At the r²SCAN level, TiTa2Co9 (P63/mmc) (no spin) shows a volume of 11.5 Å³ per atom.

At the r²SCAN level, Br2I4Zr3 (P31m) shows a volume of 33.2 Å³ per atom.

At the r2SCAN+rVV10 level, CrRuTe3 (Pmn21) shows a volume of 22.9 Å³ per atom.

At the r2SCAN+rVV10 level, Al2Se3 (P3m1) shows a volume of 23.0 Å³ per atom. Experimentally, Al2Se3 (Cc) has a volume of 24.63 Å³/atom (diffraction).

According to r2SCAN+rVV10, Bi2HfPdSe6 (P4/mmm) has a volume of 26.2 Å³ per atom.

According to r²SCAN, GeY7 (P21/c) has a volume of 31.5 Å³ per atom.

At the r2SCAN+rVV10 level, BiCuO4Ti (P21) shows a volume of 13.0 Å³ per atom.

At the r2SCAN+U level, Ni4O8RhTa (Immm) shows a volume of 10.8 Å³ per atom.

According to r²SCAN, AgOPt3 (P2/m) has a volume of 14.7 Å³ per atom.

At the r²SCAN level, Ir5SiTa2 (P-62m) shows a volume of 14.9 Å³ per atom.

According to r2SCAN+rVV10, beta-GeS2 (P21/c) (ISPIN = 1) has a volume of 25.8 Å³ per atom. In the lab, GeS2 (P21/c) shows a volume of 25.78 Å³/atom (diffraction).

At the r²SCAN level, FeRu2 (Cmcm) shows a volume of 13.0 Å³ per atom.

At the HSE level, O6Os2Pb (P4/mmm) shows a volume of 12.8 Å³ per atom.

At the r²SCAN level, Ag3O4V (C2/c) shows a volume of 14.5 Å³ per atom. As measured, it has a volume of 14.58 Å³/atom (100 K, diffraction).

According to r²SCAN, CuI (P42/m) has a volume of 30.4 Å³ per atom. Measurements on CuI (F-43m) find a volume of 27.74 Å³/atom (diffraction).

According to r2SCAN+rVV10, HfNiSe4 (Pnma) has a volume of 22.1 Å³ per atom.